| Compound | Symmetry | Case | Method | Remark | Computed electronic band gap [eV] | measured |
|---|---|---|---|---|---|---|
| Mg2CdCl6 | C2/m | - | TASK | - | 6.2 | - |
| lithium barium bismuth antimonide Li2Ba2BiSb | Imma, No. 74 | ε_biax = +2% in the (001) plane, all other strains zero | GW (G₀W₀@r²SCAN) | - | 0.9 | - |
| Y3CoO | P4/mbm | - | PBEsol | - | 0.0 | - |
| Sb3AlN2As2 | P3m1, No. 156 | - | r²SCAN+SOC | doubtful: the gap is so narrow that the bands may be crossed or inverted | 0.1 | - |
| indium gallium telluride InGaTe2 | I222, No. 23 | under 0.5 GPa | AM05 | - | 0.0 | - |
| pyrite-type plumbic oxide | - | +3% [111] uniaxial strain | HSE06 | - | 0.0 | unstrained PbO2 (β, P42/mnm): optical gap 1.7 eV |
| wurtzite-derived Mg2PN3 | - | (100)-plane biaxial strain: -1.2% | DD-r²SCANH | - | 6.3 | unstrained Mg2PN3 (Cmc21): band gap 5.0 eV (powder, diffuse reflectance) |
| CdGeTeO6 | P-31m, No. 162 | - | HSE06+D3(BJ) | - | 0.0 | - |
| CsAlAsH | P3m1, No. 156 | (0001)-plane biaxial strain: +0.8% | LDA | - | 1.7 | - |
| C51H33Cl3O4S4 | P1, No. 1 | under 2 GPa | evGW0@r²SCAN | - | 4.8 | - |
| PF3 (phosphorus(III) fluoride) | Ama2, No. 40 | ε_biax = +1.5% in the (100) plane, all other strains zero | HSE06+D3 | - | 7.3 | - |
| PtVMoS6 | Cm | at 1 GPa | PBEsol+DMFT | - | 0.0 | - |
| Cr-W-Mo compound Cr3W6Mo2 | C2/m, No. 12 | - | r2SCAN | - | 0.0 | - |
| yttrium indium sulfide Y3InS6 | Cmc2_1, No. 36 | lattice fixed to that of Bi3InS6 | HSE06 | - | 3.3 | - |
| LiAgAl2Sn2Se8 | Imm2, No. 44 | - | HSE12s | - | 0.8 | - |
| Hf-Pt-Au compound Hf4Pt3Au | Pm, No. 6 | - | HISS | - | 0.0 | - |
| epsilon1-tricopper germanide | Pmmn, No. 59 | +2% uniaxial deformation along [100], cell otherwise fixed | PBEsol | - | 0.0 | - |
| titanium zirconium oxide TiZrO4 | C2/m, No. 12 | +3% uniaxial deformation along [001], cell otherwise fixed | HSE06 | - | 4.6 | unstrained TiZrO4 (alloy, Pbcn): band gap 3.65 eV (diffuse reflectance at room temperature) |
| C10H4Cl2N2S | P-1 | at 6 GPa | evGW0@PBEsol | - | 2.4 | - |
| C5H13Cl3N2Zn | P2_1, No. 4 | under 8 GPa | HSE06+D3 | - | 7.1 | - |
| stannite Cu2HgSiTe4 | I-42m, No. 121 | +2% [100] uniaxial strain | PBEsol+D3(BJ) | - | 0.0 | - |
| manganese tin selenide MnSnSe4 | P2/m, No. 10 | spiral magnetic structure, 90° turn angle | r²SCAN+rVV10 | - | 0.0 | - |
| C13H12N2O2 | P-1, No. 2 | (001)-plane biaxial strain: +2.4% | RS-DDH | - | 5.4 | - |
| Li2CdGeSe3Te | Cm, No. 8 | - | TPSSh | - | 1.8 | - |
| CdAlSbS | R3m, No. 160 | - | HSE06 | - | 1.0 | - |
| titanium zirconium sulfide Ti3ZrS8 | R-3m, No. 166 | - | rev-vdW-DF2 | - | 0.0 | - |
| magnesium aluminum zinc sulfide Mg2Al2ZnS6 | C2/m, No. 12 | - | r2SCAN | - | 2.4 | - |
| SrSi2-type barium silicide | - | ε_biax = +2.4% in the (001) plane, all other strains zero | LDA | - | 0.0 | unstrained BaSi2 (orthorhombic): band gap 1.3 eV (polycrystal, resistivity vs temperature) |
| Ga2Al4P3Sb3 | P-4m2, No. 115 | - | mTASK | - | 1.5 | - |
| Ga6As3Sb2Bi | C2/m, No. 12 | lattice fixed to that of Sc6As3Sb2Bi | BEEF-vdW | - | 0.0 | - |
| Ga2AlPAs2 | Imm2, No. 44 | (010)-plane biaxial strain: -3% | HSE06@PBE | - | 1.5 | - |
| Zr-Ni-Bi compound ZrNiBi | Cmcm, No. 63 | - | revTPSS | - | 0.0 | - |